Computed values

## MgPd2Sn [Fm-3m]
r²SCAN results
volume: 17 Å^3/atom

## ScB2C [Pbam]
r²SCAN results
volume: 9 Å^3/atom

## Li2Cr2O7 (lithium dichromate) [C2/c]
r²SCAN results
volume: 13 Å^3/atom

## Ba2HoGaSe5 [Pnma]
HSE06 results
volume: 29 Å^3/atom

## LaRhAuSi [Cmcm]
PBEsol results
volume: 20 Å^3/atom

## orthorhombic LaScO3 [Pnma]
r2SCAN+rVV10 results
volume: 13 Å^3/atom
experiment: volume 13.31 Å³/atom (diffraction)

## SrLaPrCo2ThO8 [Pma2]
HSE06 results
volume: 14 Å^3/atom

## Cs2S3O10 [P-1]
r2SCAN+rVV10 results
volume: 17 Å^3/atom

## Ca4Bi6O13 [Amm2]
r²SCAN results
volume: 16 Å^3/atom

## BaSc4Nb2Te4 [P4/mmm]
r2SCAN+rVV10 results
volume: 27 Å^3/atom

## Ba5NiBi2 [Pnnm]
r2SCAN+rVV10 results
volume: 42 Å^3/atom

## HgTe (mercury telluride) [Pmmn]
r2SCAN+rVV10 results
volume: 34 Å^3/atom
experiment: HgTe (F-43m): volume 33.70 Å³/atom (diffraction)

## Cu7Te6 [P-3m1]
r2SCAN+rVV10 results
volume: 22 Å^3/atom

## Ti8IrPt7Ge8 [Imm2]
r²SCAN results
volume: 17 Å^3/atom

## NiCu2In4Sn2 [P-3m1]
PBEsol results
volume: 20 Å^3/atom

## Th3C4As [I-42m]
r2SCAN+rVV10 results
volume: 19 Å^3/atom

## Ni3Se8 [R-3]
r²SCAN results
volume: 19 Å^3/atom

## Ge(CN2)2 [P-4n2]
r²SCAN results
volume: 16 Å^3/atom

## cubic germanium telluride [Fm-3m]
r2SCAN+rVV10 results
volume: 26 Å^3/atom
experiment: volume 27.16 Å³/atom (diffraction)

## Ir3S8 [R-3]
r²SCAN results
volume: 17 Å^3/atom

## SrCaNi [P21/m]
r2SCAN+rVV10 results
volume: 32 Å^3/atom

## PbSn(BO3)2 [R-3]
r²SCAN results
volume: 12 Å^3/atom

## MgCdZn2Se4 [I-42m]
HSEsol results
volume: 25 Å^3/atom

## Zr3Bi2N2 [R-3m]
r²SCAN results
volume: 19 Å^3/atom

## Cs5LaBi4Te10 [C2/m]
r2SCAN+rVV10 results
volume: 41 Å^3/atom

## K2Ni2Si2O7 [P-31m]
r2SCANh results
volume: 11 Å^3/atom

## Cr2VBO6 [P-1]
r²SCAN results
volume: 9 Å^3/atom

## Lu15IrO24 [C2]
r²SCAN results
volume: 14 Å^3/atom

## HgMn6O13 [P-1]
r2SCAN+U results
volume: 12 Å^3/atom

## Zr11TiGe2N4Te2 [Pmm2]
r²SCAN results
volume: 17 Å^3/atom

## Li2AuSc2O4Cl [R-3m]
r²SCAN results
volume: 13 Å^3/atom

## CrGe2 [P6222]
r²SCAN results
volume: 15 Å^3/atom